Within HSE06+D3(BJ), Tl_Si in InSiTe₃ (P3̄1m, trigonal) (25% Tl) (remark: doubtful: the run may have ended in a false, metastable or unconverged electronic or spin state) is found to have a calculated widest band gap in the vicinity of the Fermi level of 0.585 eV.

When CdZn3O4 (alloy, P63mc) is measured, the band gap is 2.46 eV (film, near-band-edge luminescence). CdZn3O4 (R-3m) was studied in DFT (r2SCAN), where its calculated widest band gap in the vicinity of the Fermi level equals 0.935 eV and its calculated electronic gap between occupied and empty levels equals 0.935 eV.

Se_Te (site 1 of 3) in Zn₇S₄Te₃ (R3m, rhombohedral) (1 in 9) was studied in r²SCAN+rVV10, where its calculated widest band gap in the vicinity of the Fermi level equals 0.651 eV and its calculated electronic gap between occupied and empty levels equals 0.651 eV.

Within DFT (PBEsol), K2CrOF5 (Cmcm) (remark: doubtful) is found to have a calculated widest band gap in the vicinity of the Fermi level of 1.702 eV.

Within r²SCAN+SOC, Si_P in GaAl₂PSb₂ (Cm, monoclinic) (1 in 6) is found to have a calculated widest band gap in the vicinity of the Fermi level of 0.929 eV and a calculated electronic gap between occupied and empty levels of 0.000 eV.

Neutral V_Sn (6-fold site) in SrSn₂Te₃ (Pmc2₁, orthorhombic) (24-atom cell) was studied in hybrid DFT (HSE06), where its calculated widest band gap in the vicinity of the Fermi level equals 1.127 eV and its calculated electronic gap between occupied and empty levels equals 0.000 eV.

Experimentally, undoped SiO2 (phase not stated) has a band gap of 8.8 eV (approximate value). H_O (site 1 of 3) in moganite (SiO₂) (C2/c, monoclinic) (1 in 24) was studied in DD-RSH-CAM (remark: doubtful), where its calculated widest band gap in the vicinity of the Fermi level equals 5.342 eV.

When undoped Lu2Si2O7 (C2/m) is measured, the optical gap is 7.15 eV (10 K, exciton peak in synchrotron VUV luminescence excitation). Within hybrid DFT (HSE06), Rh substituting for Si in Lu2Si2O7 (C2/m) (25% Rh) is found to have a calculated widest band gap in the vicinity of the Fermi level of 2.523 eV, a calculated electronic gap between occupied and empty levels of 2.523 eV, a total magnetization of the cell of 1 Bohr magnetons and a maximum site-projected spin moment of 0.514 Bohr magnetons.

Sn substituting for Ge in InGeO3 (P-31m) (1 in 6) was studied in PBEsol+D3, where its calculated widest band gap in the vicinity of the Fermi level equals 1.115 eV and its calculated electronic gap between occupied and empty levels equals 1.115 eV.

Within DFT (r2SCAN), HgZn₆Te₇ (P1, triclinic) is found to have a calculated widest band gap in the vicinity of the Fermi level of 1.305 eV and a calculated electronic gap between occupied and empty levels of 1.305 eV.

Ge_C (site 2 of 3) in GaSi₃C₃N (Pm, monoclinic) (1 in 12) was studied in HSE12, where its calculated widest band gap in the vicinity of the Fermi level equals 3.322 eV and its calculated electronic gap between occupied and empty levels equals 3.322 eV.

In experiments on undoped MgGeO3 (Pbca), the optical gap is 5.68 eV (polycrystal, 295 K, diffuse reflectance). Within DFT (r2SCAN), Lu_Mg in post-perovskite MgGeO₃ (Cmcm, orthorhombic) (1 in 6) is found to have a calculated widest band gap in the vicinity of the Fermi level of 3.168 eV and a calculated electronic gap between occupied and empty levels of 0.000 eV.

In the lab, undoped Mg2SiO4 (forsterite, Pnma) shows a band gap of 8.7 eV (300 K, normal-incidence specular reflectance). Zn_Si in Mg₂SiO₄ (P3̄m1, trigonal) (1 in 6) was studied in hybrid DFT (HSE06), where its calculated widest band gap in the vicinity of the Fermi level equals 4.284 eV, its calculated electronic gap between occupied and empty levels equals 2.169 eV, its total magnetization of the cell equals 2 Bohr magnetons and its maximum site-projected spin moment equals 0.563 Bohr magnetons.

Within DD-r²SCANH, neutral V_Mg in K₂Mg₂Si₂O₇ (P3̄1m, trigonal) (39-atom cell) is found to have a calculated widest band gap in the vicinity of the Fermi level of 6.428 eV, a calculated electronic gap between occupied and empty levels of 0.000 eV, a total magnetization of the cell of 2 Bohr magnetons and a maximum site-projected spin moment of 0.284 Bohr magnetons.

Sn substituting for Si (site 3 of 5) in Ge2Si5 (C2/m) (1 in 30) was studied in SCAN, where its calculated widest band gap in the vicinity of the Fermi level equals 0.747 eV and its calculated electronic gap between occupied and empty levels equals 0.747 eV.

Si substituting for N (site 3 of 7) in Sc3In2Ga2N7 (R3m) (4.76% Si) was studied in hybrid DFT (HSE06) (remark: doubtful: the run may have ended in a false, metastable or unconverged electronic or spin state), where its calculated widest band gap in the vicinity of the Fermi level equals 0.223 eV and its calculated electronic gap between occupied and empty levels equals 0.000 eV.

Within vdW-DF-cx, Cu_Zn (site 2 of 2) in ScZn₂BiO₆ (R3, rhombohedral) (1 in 8) is found to have a calculated widest band gap in the vicinity of the Fermi level of 0.494 eV and a calculated electronic gap between occupied and empty levels of 0.000 eV.

Rb₂InBiI₆ (R3, rhombohedral) was studied in PBE0-1/3, where its calculated widest band gap in the vicinity of the Fermi level equals 3.061 eV and its calculated electronic gap between occupied and empty levels equals 3.061 eV.

Within hybrid DFT (HSE06), a neutral H vacancy (6-fold site) in Cs3PdH5 (P4/mbm) (36-atom cell) is found to have a calculated widest band gap in the vicinity of the Fermi level of 2.634 eV, a calculated electronic gap between occupied and empty levels of 0.449 eV, a total magnetization of the cell of 1 Bohr magnetons and a maximum site-projected spin moment of 0.025 Bohr magnetons.

Within hybrid DFT (HSE06), Ti_Al (site 3 of 4) in ordered AlP₀.₂₅As₀.₇₅ (Pmn2₁, orthorhombic) (1 in 16) (remark: doubtful) is found to have a calculated widest band gap in the vicinity of the Fermi level of 1.459 eV and a calculated electronic gap between occupied and empty levels of 1.459 eV.

Within DSH, Ge_C (site 1 of 2) in NaLa₂C₃O₉F (P6̄m2, hexagonal) (1 in 9) is found to have a calculated widest band gap in the vicinity of the Fermi level of 8.072 eV and a calculated electronic gap between occupied and empty levels of 8.072 eV.

Measurements on undoped Sb2SeTe2 (R-3m) find a band gap of 0.34 eV (296 K, optical transmission). Within HSE06+D3(BJ), Ag_Sb in tetradymite-type Sb₂SeTe₂ (R3̄m, rhombohedral) (1 in 14) (remark: doubtful: the k-mesh, or the interpolation on it, may be too coarse) is found to have a calculated widest band gap in the vicinity of the Fermi level of 0.410 eV.

Within RS-DDH, Lu substituting for Sr in SrZnF4 (C2/c) (1 in 4) (remark: doubtful: the run may have ended in a false, metastable or unconverged electronic or spin state) is found to have a calculated widest band gap in the vicinity of the Fermi level of 6.736 eV, a calculated electronic gap between occupied and empty levels of 0.000 eV, a total magnetization of the cell of 0.500 Bohr magnetons and a maximum site-projected spin moment of 0.208 Bohr magnetons.

Measurements on CdSiAs2 (I-42d) find a band gap of 1.6 eV. chalcopyrite CdSiAs₂ (I4̄2d, tetragonal) was studied in DFT (LDA), where its calculated widest band gap in the vicinity of the Fermi level equals 0.451 eV and its calculated electronic gap between occupied and empty levels equals 0.451 eV.

In experiments on undoped AgGaO2 (3-layer polytype, R-3m), the band gap is 2.5 eV (powder, diffuse reflectance). Within SG4, Hf_Ga in delafossite AgGaO₂ (R3̄m, rhombohedral) (14.3% Hf) is found to have a calculated widest band gap in the vicinity of the Fermi level of 0.690 eV and a calculated electronic gap between occupied and empty levels of 0.000 eV.

Measurements on undoped Ca2SnS4 (orthorhombic) find a band gap of 2.32 eV. Neutral S_Sn in Ca₂SnS₄ (Pbam, orthorhombic) (28-atom cell) was studied in hybrid DFT (HSE06), where its calculated widest band gap in the vicinity of the Fermi level equals 1.819 eV and its calculated electronic gap between occupied and empty levels equals 1.819 eV.

Rb₂PoCl₆ (I4/m, tetragonal) was studied in DD-r²SCANH, where its calculated widest band gap in the vicinity of the Fermi level equals 5.564 eV and its calculated electronic gap between occupied and empty levels equals 5.564 eV.

Pb₄Cd₂Se₅Te (P3̄m1, trigonal) was studied in DFT (LDA), where its calculated widest band gap in the vicinity of the Fermi level equals 0.215 eV and its calculated electronic gap between occupied and empty levels equals 0.215 eV.

Neutral Ga_In (site 2 of 3) in In₃Ga₂As₄Sb (Cm, monoclinic) (30-atom cell) was studied in MGGAC, where its calculated widest band gap in the vicinity of the Fermi level equals 1.094 eV and its calculated electronic gap between occupied and empty levels equals 1.094 eV.

Experimentally, Ba2BiTaO6 (R-3) has a band gap of 3.2 eV (film, 40 nm, optical absorption). Within DFT (r2SCAN), Nb_Bi in Ba₂BiTaO₆ (R3̄, rhombohedral) (1 in 4) is found to have a calculated widest band gap in the vicinity of the Fermi level of 1.393 eV and a calculated electronic gap between occupied and empty levels of 0.177 eV.

Within hybrid DFT (HSE06), neutral V_N (next to 2 Ge and 2 Si) in HfGe₂Si₃N₈ (C2/m, monoclinic) (56-atom cell) is found to have a calculated widest band gap in the vicinity of the Fermi level of 1.601 eV and a calculated electronic gap between occupied and empty levels of 0.000 eV.

NaSc2BiO6 (R3) was studied in TASK, where its calculated widest band gap in the vicinity of the Fermi level equals 3.036 eV and its calculated electronic gap between occupied and empty levels equals 2.663 eV.